Compound  Space group  System  Functional  Result  measured
ordered In0.5Ga0.5Te  R-3m, rhombohedral  -  r²SCAN  length of lattice vector a 4.281 Å; c-axis length 20.98 Å; density ρ 6.578 g cm⁻³; mean nearest-neighbor separation 3.010 Å  -
Pb2Cd2S3Te  Pm  +3% uniaxial strain along [010]  LDA  V/N 28.4 Å^3/atom  -
L12 TaCo3  Pm-3m  +2.4% biaxial strain in the (111) plane  r²SCAN  length of lattice vector a 3.643 Å; density ρ 12.30 g cm⁻³; mean nearest-neighbor separation 2.545 Å; shortest Ta–X distance (X in the first shell) 2.545 Å; longest Ta–neighbour distance in the first coordination sphere 2.607 Å; ε_⊥ (normal to the (111) plane) -1.276 %  unstrained TaCo3 (Pm-3m): a = 3.647 Å (295 K); unstrained TaCo3 (α, Cu3Au type, Pm-3m): density 12.25 g/cm³ (X-ray density, metastable phase, X-ray diffraction)
Pt2Co3  R-3m  on the lattice of Pt2Cu3  EAM (force field)  lowest optical-branch frequency at the BZ center (negative for an imaginary mode) 47.54 cm^-1  -
Nb5Zr  Cmmm, orthorhombic  -  HSE06  theoretical E_gap 0.00 eV  -
Pb3MgS2Se2  Pmm2, orthorhombic  -  HSE06  formation energy from the elements -0.75 eV atom⁻¹  -
CuSc3Y3Si2  P-62m, hexagonal  -  r²SCAN  V/N 22.6 Å^3/atom  -
IrLiK2Br6  P-3m1, trigonal  -  r²SCAN  formation energy from the elements -1.41 eV atom⁻¹  -
GeSi5C6  Pmm2  -  GFN1-xTB (tight binding)  theoretical E_gap 2.01 eV  -
Bi2Se2IBr  Pm, monoclinic  -  MACE-MPA-0+D3(BJ) (machine-learned potential)  V/N 33.1 Å^3/atom  -
NaYSe2  P-3m1  on the lattice of NaInSe2  DD-PBE0  theoretical E_gap 2.55 eV  -
ordered HgS0.8Te0.2  P3m1, trigonal  -  r²SCAN  formation energy from the elements -0.19 eV atom⁻¹  -